First-principles data

Q: What does r²SCAN give for Se₂TaTe₂ in Pma2, orthorhombic?
A: The density of states within about 0.4 eV of the Fermi energy is 0.285 states/eV per atom and the formation energy referenced to the P4/mcc phases of TaTe₄ and TaSe₄ is -6.236 meV atom⁻¹.

Task: estimate the GGA-PBEsol result for AlAs₃In₄N₂ (112̄0) in R3m, rhombohedral (3.9 Å film).
Answer: EA 3.61 eV

Task: estimate the r²SCAN result for a neutral Se self-interstitial in La₅PSe₄ in I4/mmm, tetragonal (30-atom cell, from the pure elements).
Answer: formation energy 0.72 eV

Experimentally, InP (P63mc) has a = 4.142, c = 6.801 Å (nanostructure, X-ray diffraction).
Q: What does r²SCAN give for wurtzite InP in P63mc?
A: The a-axis length is 4.169 Å and the unit-cell edge length c is 6.846 Å.